DFT results

[r2SCAN50] monoclinic GaAl4P3As2 (space group Cm): calculated widest band gap in the vicinity of the Fermi level = 4.088 eV, calculated energy gap between occupied and unoccupied states = 4.088 eV
[HSE06] In7GaP4As4 (space group R3m), neutral P interstitial, 48-atom cell (remark: doubtful): calculated widest band gap in the vicinity of the Fermi level = 0.291 eV
[HSE06] monoclinic Cu2K4RaRb5Sb4 (space group Cm), close pair: calculated widest band gap in the vicinity of the Fermi level = 1.204 eV, largest on-site spin moment = 0.000 Bohr magnetons
[HSE06] orthorhombic PdRaO2 (space group Cmcm), neutral Pd-site vacancy (VPd), 32-atom cell (remark: doubtful: the moment doesn't fit the electron count, so bands are partly filled on this k-mesh): calculated widest band gap in the vicinity of the Fermi level = 1.517 eV, calculated energy gap between occupied and unoccupied states = 0.000 eV, net spin magnetic moment per cell = 1 Bohr magnetons, largest on-site spin moment = 0.276 Bohr magnetons
[HSE06+D3(BJ)] trigonal TiHf3SSe7 (space group P3m1): calculated widest band gap in the vicinity of the Fermi level = 0.673 eV, calculated energy gap between occupied and unoccupied states = 0.673 eV
[HSE06] orthorhombic YBO2Se (space group Cmc2_1): calculated widest band gap in the vicinity of the Fermi level = 3.308 eV, calculated energy gap between occupied and unoccupied states = 3.308 eV [lab value: band gap = 3.45 eV (optical)]
[r2SCAN+rVV10] cubic IrMnTiGe (space group F-43m): calculated widest band gap in the vicinity of the Fermi level = 0.457 eV, calculated energy gap between occupied and unoccupied states = 0.457 eV
[r2SCAN] α-gallium(III) oxide (space group R-3c), Cd atom occupying a Ga lattice site (CdGa), 1 in 28: calculated widest band gap in the vicinity of the Fermi level = 2.953 eV, calculated energy gap between occupied and unoccupied states = 0.000 eV [lab value: undoped Ga2O3 (α, corundum, R-3c): band gap = 5.1 eV]
[HSE06] orthorhombic TlMgKSiTe4 (space group I222), Br atom occupying a Te lattice site (BrTe), 1 in 16: calculated widest band gap in the vicinity of the Fermi level = 1.092 eV, calculated energy gap between occupied and unoccupied states = 1.092 eV, net spin magnetic moment per cell = 1 Bohr magnetons, largest on-site spin moment = 0.314 Bohr magnetons
[HSE12] copper germanate, neutral O-site vacancy (VO) (site 2 of 3) in a sheet, 30-atom cell (remark: not the ground state; doubtful): calculated widest band gap in the vicinity of the Fermi level = 2.479 eV
[HSE06] monoclinic barium metatantalate (space group C2/m), W atom occupying a Ta lattice site (WTa), 1 in 12: calculated widest band gap in the vicinity of the Fermi level = 3.136 eV, calculated energy gap between occupied and unoccupied states = 2.054 eV, net spin magnetic moment per cell = 1 Bohr magnetons [lab value: undoped BaTa2O6 (orthorhombic): band gap = 4.1 eV]
[LAK] IrAsTe (space group P21/c), neutral Ir interstitial, 24-atom cell: calculated widest band gap in the vicinity of the Fermi level = 0.294 eV, calculated energy gap between occupied and unoccupied states = 0.000 eV
[HSE06] chalcopyrite copper gallium selenide (space group I-42d), Cd atom occupying a Cu lattice site (CdCu), 1 in 10: calculated widest band gap in the vicinity of the Fermi level = 1.162 eV, calculated energy gap between occupied and unoccupied states = 0.000 eV [lab value: undoped CuGaSe2 (chalcopyrite, I-42d): band gap = 1.7 eV]
[HSE06] monoclinic Al6Ga2As5Sb3 (space group Cm): calculated widest band gap in the vicinity of the Fermi level = 0.817 eV, calculated energy gap between occupied and unoccupied states = 0.817 eV
[r2SCAN] triclinic AgCr3O8 (space group P-1), vanadium atom occupying a Cr lattice site (6-fold site), 1 in 9: calculated widest band gap in the vicinity of the Fermi level = 0.443 eV, calculated energy gap between occupied and unoccupied states = 0.443 eV
[B3PW91] triclinic TlSbSe2 (space group P1), neutral Se-site vacancy (VSe) (site 3 of 4), 32-atom cell: calculated widest band gap in the vicinity of the Fermi level = 1.165 eV, calculated energy gap between occupied and unoccupied states = 1.165 eV [lab value: undoped TlSbSe2 (monoclinic, P21): band gap = 0.82 eV (single crystal)]
[rev-vdW-DF2] monoclinic CuAuK4As2 (space group C2/m), neutral Cu-site vacancy (VCu), 32-atom cell: calculated widest band gap in the vicinity of the Fermi level = 0.847 eV, calculated energy gap between occupied and unoccupied states = 0.000 eV
[HSE06] MgZnIn4O8 (space group R3m): calculated widest band gap in the vicinity of the Fermi level = 2.846 eV, calculated energy gap between occupied and unoccupied states = 2.846 eV
[PBEsol] monoclinic CaSr2BaTe4 (space group P2/m): calculated widest band gap in the vicinity of the Fermi level = 1.450 eV, calculated energy gap between occupied and unoccupied states = 1.450 eV
[evGW@r2SCAN] orthorhombic AlGa2N3 (space group C222_1), neutral Ga-site vacancy (VGa) (site 1 of 2), 48-atom cell: calculated widest band gap in the vicinity of the Fermi level = 1.877 eV, calculated energy gap between occupied and unoccupied states = 1.765 eV [lab value: AlGa2N3 (alloy, P63mc): band gap = 4.09 eV (film, photoluminescence peak)]
[HISS] triclinic ReK3C4N4O2 (space group P-1), B atom occupying a C lattice site (BC) (site 1 of 2), 1 in 8 (remark: doubtful): calculated widest band gap in the vicinity of the Fermi level = 2.478 eV
[DD-RSH-CAM] monoclinic HgCd2Mg3S6 (space group Cm), Cu atom occupying a Cd lattice site (CuCd) (site 2 of 2), 1 in 6 (remark: doubtful): calculated widest band gap in the vicinity of the Fermi level = 3.109 eV, calculated energy gap between occupied and unoccupied states = 3.109 eV
[r2SCAN+rVV10+SOC] orthorhombic Al2Ga6As7Sb (space group Pmm2), N atom occupying an As lattice site (NAs) (site 3 of 4), 1 in 14: calculated widest band gap in the vicinity of the Fermi level = 0.371 eV, calculated energy gap between occupied and unoccupied states = 0.371 eV
[HSE06] 3R-silver indium oxide, Ge atom occupying an Ag lattice site (GeAg), 1 in 13: calculated widest band gap in the vicinity of the Fermi level = 1.424 eV, calculated energy gap between occupied and unoccupied states = 0.000 eV [lab value: undoped AgInO2 (R-3m): band gap = 2.0 eV]